At the PBEsol level, MgSe5Sn2Zn2 (R3m) shows an average volume per atom of 22 Å^3/atom. At the r2SCAN level, HfPdZr2 (P4/mmm) shows an average volume per atom of 20 Å^3/atom. According to HISS, CoIrNbRu (Pmmm) (under an applied pressure of 4.5 GPa) has an average volume per atom of 13 Å^3/atom. At the MACE-MPA-0 (machine-learned potential) level, Ga3Ni2Ru (P4/mmm) shows an average volume per atom of 13 Å^3/atom. According to HISS, ZnAl2Se4 (I-42m) (-1% biaxial strain in the (110) plane) has an average volume per atom of 23 Å^3/atom. In experiments on unstrained ZnAl2Se4 (I-4), the volume is 23.58 Å³/atom (diffraction). According to SOGGA, BeCd2S4Zn (R3m) has an average volume per atom of 20 Å^3/atom. According to PET-OMat-S (machine-learned potential), LuNi4Sn (Cmmm) has an average volume per atom of 15 Å^3/atom. When LuNi4Sn (F-43m) is measured, the volume is 14.18 Å³/atom (diffraction). According to SevenNet-0+D3(BJ) (machine-learned potential), ordered CdSe0.5Te0.5 (I-42d) (under an applied pressure of 2 GPa) has an average volume per atom of 30 Å^3/atom. At the optB88-vdW level, CoSi (Pnma) (+2.4% biaxial strain in the (001) plane) shows an average volume per atom of 12 Å^3/atom. According to PBEsol+D3(BJ), ordered In0.25Ga0.75As (P-4m2) has an average volume per atom of 23 Å^3/atom. At the PBEsol level, GaGeRu4Zn2 (P4/mmm) shows an average volume per atom of 13 Å^3/atom. At the r2SCAN level, GaPO4 (F-43m) shows an average volume per atom of 19 Å^3/atom. In experiments on GaPO4 (P3121), the volume is 12.74 Å³/atom (293 K, diffraction). At the optB88-vdW level, BrCd4IN2 (R-3m) shows an average volume per atom of 20 Å^3/atom. According to r2SCAN, BaCa2O5Si (P-42m) has an average volume per atom of 15 Å^3/atom. According to r2SCAN, BrCl2Rb3 (P-3m1) has an average volume per atom of 38 Å^3/atom. According to PBEsol, As2BaNbNi (I-4m2) has an average volume per atom of 21 Å^3/atom. According to r2SCAN, Cu2HgSiSeTe3 (Cm) has an average volume per atom of 27 Å^3/atom. At the HSE06 level, Ba2MnO6Sn (Fm-3m) (remark: not the ground state) shows an average volume per atom of 13 Å^3/atom. According to SevenNet-0 (machine-learned potential), ordered Mg0.5Cd0.5Se (R3m) has an average volume per atom of 28 Å^3/atom. At the r2SCAN level, FH2Tl3 (Immm) (under an applied pressure of 1.5 GPa) shows an average volume per atom of 19 Å^3/atom. At the BLYP level, Al3Ca2Mg (R-3m) shows an average volume per atom of 24 Å^3/atom. According to r2SCAN, Co2CuAl5 (Pm) has an average volume per atom of 13 Å^3/atom. At the r2SCAN level, K2Na2O4Si (C2/m) shows an average volume per atom of 14 Å^3/atom. According to PET-MAD-S 1.6 (machine-learned potential), FrHPd (Cmcm) has an average volume per atom of 28 Å^3/atom.